Simulation summary

1. cubic scandium bromide ScBr₂ (Fm3̄m): revPBE computed band gap 0.00 eV
2. CdPbSSe (Pmm2): r²SCAN computed band gap 1.15 eV
3. Pt₃Se₄Te₂, 2D sheet: AM05 computed band gap 0.00 eV
4. CdGa2As2 (Cmmm), at 2 GPa: r²SCAN computed band gap 0.00 eV
5. rhombohedral potassium niobium sulfide KNbS₃ (R3m): GGA-PBE computed band gap 0.24 eV
6. LaLuO3 (P3m1), +0.75% biaxial strain in the (0001) plane: GW (G0W0@PBE) (remark: doubtful: the result may have an error that comes from the set-up or the analysis) computed band gap 4.93 eV; vs experiment: LaLuO3 (Pnma): optical gap = 5.6 eV (at an unstated temperature, on a single crystal)
7. GeSi2C3 (P3m1), on the lattice of PbSi2C3: DFT-LDA computed band gap 1.39 eV
8. tetragonal bismuth oxyselenide (I4/mmm): HSE06@PBE computed band gap 1.22 eV
9. hexagonal indium(II) sulfide (P6₃/mmc), external pressure of 2 GPa: PBE+D3(BJ) computed band gap 0.89 eV; vs experiment: InS (Pnnm) at ambient pressure: band gap = 1.9 eV (single crystal, 300 K, optical measurements)
10. PtS2, sheet, on the lattice of PtSe2: revPBE computed band gap 1.43 eV
11. monoclinic indium gallium aluminum arsenide InGa₂AlAs₄ (Cm), -1.5% [001] uniaxial strain: DFT-LDA computed band gap 0.50 eV
12. trigonal cadmium germanium nitride (P3m1): HSEsol computed band gap 0.00 eV
13. NaCuH2S2 (Pccm), +0.5% biaxial strain in the (010) plane: HSE03 computed band gap 2.82 eV
14. monoclinic Ga₂Al₂As₃Bi (Pm), -1.5% (001) biaxial strain: HSEsol (remark: doubtful: the step to a band edge, which was taken from another method's bands, may not hold here) computed band gap 0.00 eV
15. hexagonal scandium ruthenium phosphide ScRuP (P6̄2m), -2% (0001) biaxial strain: DFT-LDA computed band gap 0.00 eV
16. tetragonal titanium(IV) oxide (P4₂/nmc), keeping the HfO₂ lattice: GW (G0W0@LDA) computed band gap 2.91 eV; vs experiment: unstrained TiO2 (tetragonal): band gap = 3.05 eV